First-principles data

## Ru$_{2}$NiAl$_{3}$ in P$\bar{3}$m1, no. 164, external pressure of 7.5 GPa
PET-OMat-S (machine-learned potential) results
volume per atom: 12.5 Å³/atom

## wurtzite BAs in P63mc, -0.5% biaxial strain in the (10-10) plane
GGA-PBEsol results
volume per atom: 13.5 Å³/atom
observed: unstrained BAs (F-43m): volume 13.63 Å³/atom (diffraction)

## CsRbCaH$_{4}$ in I4mm, no. 107
r²SCAN results
volume per atom: 22.4 Å³/atom

## In$_{3}$GaAl$_{2}$As$_{6}$ in P3m1, no. 156
GGA-PBEsol results
volume per atom: 25.4 Å³/atom

## PtI$_{2}$Br$_{2}$ in P2/m, no. 10
r2SCAN+D3(BJ) results
volume per atom: 30.2 Å³/atom

## NaZn$_{2}$GaO$_{4}$ in I$\bar{4}$2m, no. 121
r²SCAN results
volume per atom: 12.2 Å³/atom

## Bi$_{3}$InSe$_{6}$ in R3m, no. 160
GFN1-xTB (tight binding) results
volume per atom: 25.6 Å³/atom

## SnSi$_{5}$ in I$\bar{4}$m2, no. 119, external pressure of 3 GPa
PET-OMAD-S (machine-learned potential) results
volume per atom: 21.3 Å³/atom

## Li3BiS4 in I-42m
r2SCAN+SOC results
volume per atom: 22.4 Å³/atom

## ZnTlAlSe$_{3}$Te in P1, no. 1, -1% (001) biaxial strain
PET-MAD-S 1.6 (machine-learned potential) results
volume per atom: 27.5 Å³/atom

## ZrTa$_{2}$C$_{2}$ in Immm, no. 71
HISS results
volume per atom: 13.7 Å³/atom

## Sr$_{2}$MgS$_{3}$ in P$\bar{3}$m1, no. 164
DFT-LDA results
volume per atom: 22.6 Å³/atom

## Na$_{2}$TaBiO$_{6}$ in R3, no. 146, -0.8% (0001) biaxial strain
r²SCAN results
volume per atom: 12.3 Å³/atom

## La2Ru3Pt in R-3m
SevenNet-l3i5 (machine-learned potential) results
volume per atom: 19.6 Å³/atom

## Ti$_{3}$Si$_{5}$C$_{8}$ in P3m1, no. 156
GGA-PBEsol results
volume per atom: 11.3 Å³/atom

## Sn$_{2}$Bi$_{2}$Te$_{5}$ in Cm, no. 8
AM05 results
volume per atom: 34.1 Å³/atom

## Rb2NaRhF6 in Fm-3m
PET-OMat-S+D3(BJ) (machine-learned potential) results
volume per atom: 15.6 Å³/atom
observed: volume 15.31 Å³/atom (diffraction)

## Zn4SeTe3 in R3m
SCAN+rVV10 results
volume per atom: 26.5 Å³/atom

## CsAgPbF$_{6}$ in P312, no. 149
SevenNet-l3i5 (machine-learned potential) results
volume per atom: 23.8 Å³/atom

## Cs$_{5}$HBr$_{3}$F in Cm, no. 8
GGA-PBEsol results
volume per atom: 39.3 Å³/atom

## Co$_{7}$Cu in Fm$\bar{3}$m, no. 225
r²SCAN results
volume per atom: 10.9 Å³/atom

## PdNiAgSn in I$\bar{4}$m2, no. 119
SevenNet-0 (machine-learned potential) results
remark: doubtful: it relaxed to a cell whose proportions differ from the given one's by over 8%
volume per atom: 16.1 Å³/atom

## CuAgHgGeS$_{4}$ in I$\bar{4}$, no. 82
DFT-LDA results
volume per atom: 20.3 Å³/atom

## InGa$_{4}$AlSb$_{6}$ in P3m1, no. 156, -3% axial strain in the [11$\bar{2}$0] direction
MACE-MPA-0 (machine-learned potential) results
volume per atom: 30.4 Å³/atom

## CaSe2 in C2/c
HSE results
volume per atom: 26.1 Å³/atom

## Ti2Si5C7 in R3m
GFN1-xTB (tight binding) results
volume per atom: 11.3 Å³/atom

## Zr$_{2}$Ge in I4/mcm, no. 140
HISS results
volume per atom: 19.8 Å³/atom

## Rb4Pt2S2TeSe in Cm
revPBE0+SOC results
volume per atom: 30.7 Å³/atom

## TaMoCo$_{6}$ in P4/mmm, no. 123
vdW-DF3-opt2 results
volume per atom: 11.4 Å³/atom

## Cs$_{2}$CdS$_{2}$ in Ibam, no. 72
DFT-LDA results
volume per atom: 32.6 Å³/atom

## In3AlSbPAs2 in Cm
PET-MAD-S 1.6 (machine-learned potential) results
volume per atom: 27.7 Å³/atom

## ZrNiCuSi2 in I-4m2
HISS results
volume per atom: 13.7 Å³/atom